Compound & Symmetry & System & experimental value & Functional & Remark & Result \\
\hline
CoNb$_{3}$Ni$_{2}$Si$_{3}$ & P3m1 & - & - & MACE-MPA-0 (machine-learned potential) & - & lowest optical phonon at the zone centre (negative if imaginary) 78.98 cm⁻¹ \\
PrIrSi & P4/nmm & - & - & PBEsol+SOC & - & net magnetic moment 0.74 μB per atom \\
HgZn5Se2Te4 & P3m1 & - & - & PBEsol0 & - & computed band gap 1.33 eV \\
CoIrNi$_{2}$Si$_{4}$ & Pmm2 & - & - & DFT-LDA & - & net magnetic moment 0.01 μB per atom \\
LaHg2Cd & Fm-3m & on the lattice of LaHg2Tl & - & DFT-LDA & - & bulk modulus 57 GPa \\
HfSe$_{6}$V$_{2}$ & C2/m & - & - & PBEsol+SOC & - & net magnetic moment 0.24 μB per atom \\
InAlP2 & P-4m2 & - & In0.5Al0.5P (zincblende random alloy, F-43m): smallest direct gap = 2.6 eV (film, low-temperature optical absorption) & HSE06@PBE & - & computed smallest direct gap 2.484 eV \\
SSc$_{2}$Te & P4/mmm & in the unit cell of Sc$_{2}$TeSe & - & DFT (r2SCAN) & - & bulk modulus 64 GPa \\
Cd5Se4Te & R3m & +1% biaxial strain in the (11-20) plane, other dimensions held & CdSe0.8Te0.2 (alloy, P63mc): band gap = 1.56 eV (film, optical absorption) & hybrid DFT (HSE06) & - & computed smallest direct gap 0.818 eV; energy relative to the unstrained cell 1.624 meV/atom; mean in-plane stress, positive in tension 1.075 GPa \\
Co2B & P63/mmc & on the lattice of Pt2B & unstrained Co2B (I4/mcm): ordered moment = 0.81 μB (single crystal, for Co, magnetometry) & DFT (PBEsol) & - & elastic constant C44 28.86 GPa; largest spin moment on one atom 1.286 μB \\
TlNaGeF₆ & No. 216 & - & - & PET-MAD-S 1.6 (machine-learned potential) & - & shear modulus (Hill average) 16.39 GPa; Young's modulus (Hill average) 42.54 GPa; elastic constant C11 61.15 GPa; elastic constant C12 22.05 GPa; elastic constant C44 14.57 GPa; Poisson's ratio (Hill average) 0.298 \\
Cd$_{2}$Mg$_{3}$Te$_{6}$Zn & P$\bar{4}$m2 & - & - & PBEsol+D3 & - & mean electron effective mass 0.12 electron masses \\
Co$_{3}$Cu$_{4}$Ti$_{3}$ & P3m1 & - & - & optPBE-vdW & doubtful: it includes the strain energy of another functional's geometry & formation energy 0.14 eV per atom \\
tungsten(IV) selenide & P$\bar{6}$m2 & under 4 GPa & WSe2 (P-6m2): optical gap = 1.74 eV (film, 1 layer, 12 K, micro-photoluminescence) & GW (G0W0 from PBEsol) & - & computed band gap 1.48 eV \\
PSbSc$_{2}$ & P6$_{3}$/mmc & - & - & HISS+SOC & - & density of states within about 0.2 eV of the Fermi level 0.136 states/eV per atom \\
In$_{2}$PbTe$_{4}$ & I422 & - & - & hybrid DFT (HSE06) & - & formation energy -0.39 eV per atom \\